| Compound | Space group | System | Theory | Remark | Highest Γ-point phonon frequency [cm⁻¹] | experiment |
|---|---|---|---|---|---|---|
| Ag1 Be1 Pt2 | Fm-3m, no. 225 | - | SevenNet-0 (machine-learned potential) | without LO-TO splitting | 221 | - |
| Pb2SnZrO6 | Fm-3m | - | MACE-MPA-0 (machine-learned potential) | without LO-TO splitting | 757 | - |
| trigonal magnesium antimonide | - | - | r²SCAN | without LO-TO splitting | 250 | - |
| Br6 Li1 Rb2 Rh1 | P-3m1, no. 164 | - | PET-MAD-S 1.6 (machine-learned potential) | without LO-TO splitting | 294 | - |
| LiOH | R3m | -4.5% uniaxial strain along [0001], other dimensions held | GGA-PBEsol | without LO-TO splitting | 3551 | unstrained LiOH (P4/nmm): highest zone-centre phonon 3678 cm⁻¹ (powder, infrared absorption) |
| tin (Sn) | P63/mmc, no. 194 | - | LDA | without LO-TO splitting | 198 | Sn (beta-Sn, body-centred tetragonal, I41/amd): highest zone-centre phonon 125.1 cm⁻¹ (300 K, Raman scattering) |
| TaMn2 | P63/mmc | +1.6% biaxial strain in the (0001) plane | r²SCAN | without LO-TO splitting | 285 | - |
| t-hafnium dioxide | - | +1.6% [100] uniaxial strain, lateral dimensions fixed | GGA-PBEsol | without LO-TO splitting | 649 | unstrained HfO2 (monoclinic, P21/c): highest zone-centre phonon 774 cm⁻¹ (highest Raman-active mode, Raman spectroscopy) |
| NaH | Fm-3m | - | GGA-PBEsol | without LO-TO splitting | 522 | highest zone-centre phonon 500.3 cm⁻¹ (powder, zone-centre TO phonon) |
| Ag1 N1 Sn1 | P63mc, no. 186 | - | SevenNet-0 (machine-learned potential) | without LO-TO splitting | 507 | - |
| As4 Ga3 In3 Sb2 | Cm, no. 8 | - | PET-MAD-S 1.6+D3(BJ) (machine-learned potential) | without LO-TO splitting | 247 | - |
| cubic magnesium stannide | - | under an applied pressure of 1 GPa | CHGNet 0.3.0 (machine-learned potential) | without LO-TO splitting | 185 | Mg2Sn (antifluorite, Fm-3m) at ambient pressure: highest zone-centre phonon 221 cm⁻¹ (ceramic, 300 K, Raman spectroscopy) |
| Ag1 Cl2 Cu1 | P4/mmm, no. 123 | - | SevenNet-l3i5 (machine-learned potential) | without LO-TO splitting | 204 | - |
| Cd1 Se2 Zn1 | R3m, no. 160 | - | r²SCAN | without LO-TO splitting | 210 | - |
| Al3 In1 O8 Zn2 | Cm, no. 8 | - | MACE-MPA-0 (machine-learned potential) | without LO-TO splitting | 798 | - |
| Pd1 V3 Zn8 | P4/mmm, no. 123 | - | MACE-MPA-0 (machine-learned potential) | not the ground state; without LO-TO splitting | 245 | - |
| C1 N2 Nb3 Ta3 | P3m1, no. 156 | - | MACE-MPA-0 (machine-learned potential) | without LO-TO splitting | 566 | - |
| Al2 N1 P1 | P3m1, no. 156 | -1% isotropic strain within the (11-20) plane | GGA-PBE | without LO-TO splitting | 644 | - |
| Pt1 Si1 V1 | F-43m, no. 216 | - | PET-OMat-S (machine-learned potential) | without LO-TO splitting | 278 | - |
| ZnCoNiO4 | Imma | - | PET-OMat-S (machine-learned potential) | without LO-TO splitting | 637 | - |
| antimony(III) sulfide (Sb2S3) | R-3m, no. 166 | +1.2% isotropic strain within the (0001) plane | PBE+D3(BJ) | without LO-TO splitting | 281 | - |
| lead hafnate (PbHfO3) | Pm-3m, no. 221 | constrained to the PbTiO3 lattice | PET-MAD-S 1.6 (machine-learned potential) | without LO-TO splitting | 784 | - |
| Mo1 O12 W3 | P4, no. 75 | -3% isotropic strain within the (001) plane | PET-OMAD-S (machine-learned potential) | without LO-TO splitting | 1057 | - |
| Ba1 Cr2 O6 Sr1 | Fm-3m, no. 225 | - | PET-OMat-S (machine-learned potential) | not the ground state; without LO-TO splitting | 662 | - |